Q: What does DFT-r2SCAN give for cubic Ir3Sn7 (space group #229)?
A: The volume is 20.9 Å³/atom.
In the lab, it shows a volume of 20.45 Å³/atom (diffraction).

Task: estimate the HSE06 with spin-orbit coupling result for monoclinic PdPtS4 (space group #14).
Answer: calculated band gap 1.16 eV

Q: What does DFT-r2SCAN give for triclinic Al16O23 (space group #1)?
A: The net moment is 0.00 μB/atom.

Q: What does HSE06, as a correction to r2SCAN+U+rVV10 give for the rhombohedral CaMo2F14 (0001) surface (space group #148)?
A: The ionisation energy by HSE06 is 11.73 eV and the electron affinity by HSE06 at the most stable face is 6.31 eV.

Q: What does rev-vdW-DF2 give for orthorhombic ZrSn2Se4 (space group #62)?
A: The density is 5.71 g/cm³ and the energy above competing phases is 34 meV/atom.

Q: What does RPBE give for the tetragonal ThNi2Ge2 (103) surface (space group #139)?
A: The adsorption energy of N by RPBE is -0.52 eV.

Task: estimate the DFT-r2SCAN result for Na2V2As2O (space group I4/mmm).
Answer: largest atomic moment 1.45 μB, magnetisation 0.00 T, size of the spin polarisation at Fermi level 0.00 % and lead of parallel spins over the best other order -14 meV per magnetic atom

Task: estimate the r2SCAN+U result for cubic Li12Fe16SiO32 (space group #215).
Answer: net moment 0.66 μB/atom

Q: What does DFT-r2SCAN give for hexagonal Hf3C2Te (space group #194)?
A: The density is 12.06 g/cm³, the energy above competing phases is 44 meV/atom, the cohesive energy is 7.07 eV/atom and the states at Fermi level is 0.16 per eV per atom.

Task: estimate the DFT-HSE06 result for triclinic K3AgMg4(AsO4)2(PO4)2·4H2O (space group #1).
Answer: calculated band gap with spin-orbit coupling 4.71 eV, density 3.10 g/cm³ and energy above competing phases 14 meV/atom

Task: estimate the the study of adsorption in HSE06+D4 (starting from r2SCAN's structures) result for the rhombohedral CaGe(BO3)2 (01-18) surface (space group #167).
Answer: adsorption energy of H2O by HSE06+D4 -0.98 eV

Q: What does DFT-r2SCAN give for monoclinic LiSr7Ir16O48 (space group #8)?
A: The energy of formation is -1.34 eV/atom.

Task: estimate the r2SCAN+rVV10 result for marcasite-type FeSe2.
Answer: density 7.27 g/cm³, energy above competing phases -44 meV/atom and cohesive energy 3.78 eV/atom
Measurements on FeSe2 (Pnnm) find a density of 7.134 g/cm³ (ferroselite, 298 K, X-ray cell volume).

Q: What does r2SCAN+U give for Ca2Ti5O9 (space group P1)?
A: The volume is 11.1 Å³/atom.

Task: estimate the DFT-r2SCAN result for orthorhombic Ni11Pt20Cu4Au4Zn3 (space group #65) (remark: the magnetic order is undecided).
Answer: net moment 0.37 μB/atom

Q: What does DFT-r2SCAN give for the (10-10) surface of KPt3Ga2 (space group P6/mmm)?
A: The work function is 2.86 eV.